Crystal & Space group & System & measured & Method & Remark & Result \\
\hline
fluorite-type chromium dihydride & - & on the lattice of VH2 & - & MACE-MPA-0 (machine-learned potential) & - & Hill-averaged shear modulus G$_H$ 63.10 GPa; Young's modulus (Voigt–Reuss–Hill average) 137.1 GPa; elastic stiffness constant C$_{11}$ 158.2 GPa; elastic stiffness constant C$_{12}$ 3.86 GPa; elastic stiffness constant C$_{44}$ 55.14 GPa; Voigt-Reuss-Hill Poisson ratio ν$_{VRH}$ 0.087 \\
ScNiZn$_2$ & Fm$\bar{3}$m & - & - & PW91 & - & ΔE$_f$ -0.3 eV atom⁻¹ \\
ZrMo2O8 & - & sheet, +0.5% biaxial strain in its plane & - & r2SCAN & - & mean NN distance 1.784 Å; thickness between the outermost atoms 6.897 Å; shortest Mo–neighbor distance in the first coordination shell 1.683 Å; longest Mo–X distance (X = first-shell neighbor) 1.802 Å \\
Pt & Fm-3m & - & volume 15.09 Å³/atom (diffraction) & PBE & - & atomic volume 16 Å³ per atom \\
Mg2CdZn2S5 & Imm2 & - & - & r2SCAN+D3(BJ)-ATM & - & conduction-band effective mass 0.24 m_0 \\
zinc aluminate & I4/mmm & - & ZnAl2O4 (gahnite, Fd-3m): density 4.55 g/cm³ (given as specific gravity) & PBEsol & - & mass per unit volume 4.166 g/cm3; mean NN distance 1.775 Å; a 3.793 Å; unit-cell parameter c 10.16 Å; average Al-site bond length (first coordination sphere) 1.684 Å \\
EuGa4 & I4/mmm & - & - & LDA (VWN) & - & calculated E$_g$ 0.0 eV \\
ordered Hg$_{0.5}$Zn$_{0.5}$Te & P$\bar{4}$m2 & -2.25% uniaxial strain along [110] & - & PBEsol & without LO-TO splitting & top zone-centre optical mode 177 cm⁻¹ \\
barium zirconium sulfide & P6$_3$/mmc & - & BaZrS3 (distorted perovskite, Pnma): band gap 1.81 eV (ceramic, 300 K, photoluminescence) & PBE & - & calculated E$_g$ 0.0 eV \\
titanium & P6/mmm & at 4 GPa & Ti (P63/mmc) at ambient pressure: volume 17.66 Å³/atom (diffraction) & PBEsol & - & atomic volume 16 Å³ per atom \\
Ni2MnIn & Fm-3m & - & - & PBE & - & lowest Γ-point phonon frequency excluding acoustic modes (imaginary reported as negative) 147.3 cm⁻¹ \\
ScInO$_3$ & Cc & - & - & LDA & doubtful: it includes the strain energy of another functional's geometry & ΔE$_f$ -2.8 eV atom⁻¹ \\